PET-OMAD-S (machine-learned potential) gives YScAuAg (space group P4mm) a C44 of 39.92 GPa, a VRH Poisson's ratio of 0.332, an aggregate compressional wave velocity V_P of 3.833 km s⁻¹, a polycrystalline transverse sound velocity of 1.923 km s⁻¹ and a Debye temperature (elastic) of 233.6 K.

LDA gives the (10-11) hexagonal VB2 surface (3.9 Å slab) an average DOS within approximately ±0.2 eV of the Fermi level of 0.354 states/eV per atom.

HSE06+D3 gives Sb2SSeTe (space group Cm) a volume of 28.3 A^3/atom.

r²SCAN gives the (010) surface of Ca2AlBiO6 (space group P21/c) (5.6 Å film) an E_vac − E_VBM of 5.34 eV.

HSE06 predicts that monoclinic Al2CuZr (space group C2/m) has an average DOS within approximately ±0.4 eV of the Fermi level of 0.232 states/eV per atom.

PBEsol predicts that the (110) surface of ZrNbMn2 (space group P4/mmm) (6.5 Å film) has a magnetization M of 0.62 μB per atom.

r2SCAN+rVV10 predicts that tetragonal Ga2CaSiN4 (space group I-42m) has a hole effective mass (harmonic mean over directions) of 1.014 m_0.

LDA predicts that the (001) orthorhombic InMgCa3 surface (space group Cmcm) (5.4 Å slab) has an average DOS within approximately ±0.2 eV of the Fermi level of 0.795 states/eV per atom.

EAM (force field) predicts that rhombohedral CuAg3 (space group R-3m) has a C44 of 29.26 GPa, a VRH Poisson's ratio of 0.364, an aggregate compressional wave velocity V_P of 3.974 km s⁻¹, a polycrystalline transverse sound velocity of 1.837 km s⁻¹ and a Debye temperature (elastic) of 245.4 K.

LDA gives the (110) pyrite-type PbO2 surface (5.7 Å slab) (remark: doubtful: it includes the strain energy of another functional's geometry) a surface formation energy of 1.27 J m-2.

As measured, PdHf (Cmcm) has a = 3.33, b = 10.34, c = 4.29 Å (polycrystal, Rietveld refinement, on the paper's own axes). r²SCAN gives orthorhombic PdHf (space group Cmcm) a cell parameter a of 3.300 Å, a b-axis length of 10.32 Å and a unit cell dimension c of 4.344 Å.

PBEsol predicts that the (110) surface of MoCo2Al (space group Fm-3m) (10.3 Å film) has a work function φ of 4.77 eV.

HSE06 gives neutral Si_Bi (site 2 of 2) in tetragonal La8SiBi5 (space group I-4) (28-atom supercell, referenced to the pure elements) (remark: doubtful: it includes the strain energy of another functional's geometry) a formation enthalpy of 0.95 eV.

r²SCAN predicts that In_Mg in tetragonal AgMg2Ca3 (space group P4/mmm) (1 out of 8) has an average DOS within approximately ±0.4 eV of the Fermi level of 0.693 states/eV per atom.

HSEsol predicts that monoclinic Ga2In2BAs5 (space group Cm) has a computed smallest direct gap of 0.777 eV.

In experiments on undoped GaP0.5As0.5 (alloy, F-43m), the band gap is 2.0 eV (300 K). HSE06 predicts that neutral V_P (site 1 of 2) in orthorhombic ordered GaP0.5As0.5 (space group Pmc2_1) (32-site supercell) has a computed largest gap near E_F of 0.300 eV.

HISS gives the (101) surface of Ta5Mo4Pt (space group P4/mmm) (9.5 Å film) a computed electronic band gap of 0.00 eV.

PBEsol+DMFT gives monoclinic Ni3Ag2CuO6 (space group C2/m) a computed electronic band gap of 0.00 eV.

HISS predicts that Sn_Sb in rhombohedral BiSbAs2 (space group R3m) (1 out of 7) has an average DOS within approximately ±0.4 eV of the Fermi level of 0.122 states/eV per atom.

HSE12s predicts that Sb_Ge in trigonal TaGe2 (space group P3_212) (1 out of 18) has an average DOS within approximately ±0.4 eV of the Fermi level of 0.265 states/eV per atom.

HSE06 predicts that Pb_Au in tetragonal In2CuAuTe4 (space group I-42m) (1 out of 5) (remark: doubtful: it includes the strain energy of another functional's geometry) has a ΔE_sub of 0.74 eV.

HSE06 predicts that Ga4AlAsSb4 (space group Cm) has a computed largest gap near E_F of 0.884 eV and a computed E_gap (HOMO-LUMO) of 0.884 eV.

PBEsol gives the (10-11) rhombohedral In4Ni2Mg surface (space group R-3m) (7.4 Å slab) (remark: doubtful) an average DOS within approximately ±0.2 eV of the Fermi level of 0.576 states/eV per atom.

vdW-DF predicts that neutral Pd_Te in cubic Pd7Te (space group Fm-3m) (32-atom cell, Te-rich growth conditions) (remark: doubtful: it includes the strain energy of another functional's geometry) has a formation enthalpy of -0.53 eV.